Calculated properties

PBE predicts that Tb2MnS4 (Cmc21) has a volume of 21.7 Å³/atom.
PBEsol gives InAlGe (P6₃/mmc, no. 194) a volume of 22.1 Å³/atom.
PBE gives Ti₂CoCu (P4/mmm, no. 123) a volume of 13.8 Å³/atom.
PBE predicts that CdPbSSe (R3m) has a volume of 25.2 Å³/atom.
PET-OMat-S+D3(BJ) (machine-learned potential) predicts that ordered BaZr₀.₅Ti₀.₅O₃ (P4/mmm, no. 123) ((100)-plane biaxial strain: +2%) has a volume of 14.3 Å³/atom.
Experimentally, unstrained Mo2N (I41/amd) has a volume of 11.76 Å³/atom (diffraction). MACE-MPA-0 (machine-learned potential) predicts that Mo₂N (R3̄m, no. 166) (uniaxial [0001] strain of +1.5%) has a volume of 11.9 Å³/atom.
PBEsol gives KLaSn₂S₆ (P4/mmm, no. 123) a volume of 24.5 Å³/atom.
PET-OMat-S (machine-learned potential) gives ordered PbZr₀.₅Ti₀.₅O₃ (P4mm, no. 99) a volume of 14.3 Å³/atom.
SevenNet-l3i5 (machine-learned potential) gives YAlGa₄N₆ (Cm, no. 8) a volume of 12.5 Å³/atom.
r2SCAN predicts that ordered Sn₂Si₀.₅Ge₀.₅As₄ (Pm, no. 6) has a volume of 28.8 Å³/atom.
As measured, unstrained MgTe (P63mc) has a volume of 32.42 Å³/atom (diffraction). PET-MAD-S 1.6 (machine-learned potential) predicts that wurtzite MgTe (P6₃mc, no. 186) ((0001)-plane biaxial strain: -1.2%) has a volume of 33.3 Å³/atom.
PET-OMat-S (machine-learned potential) predicts that ordered Hf₀.₂₅Zr₀.₇₅O₂ (P4̄2m, no. 111) ((110)-plane biaxial strain: -1%) has a volume of 11.3 Å³/atom.
rev-vdW-DF2 gives PdSbI (Pca2₁, no. 29) ((001)-plane biaxial strain: -3%) a volume of 26.4 Å³/atom.
PBE gives CuAsF₄ (Cmmm, no. 65) a volume of 14.2 Å³/atom.
MACE-MPA-0 (machine-learned potential) gives ordered W₀.₅Mo₀.₅Ge₀.₇₅Si₁.₂₅ (Amm2, no. 38) a volume of 14.2 Å³/atom.
GFN1-xTB (tight binding) gives SnGeSi4N8 (Pm) (-3% biaxial strain in the (001) plane) a volume of 11.3 Å³/atom.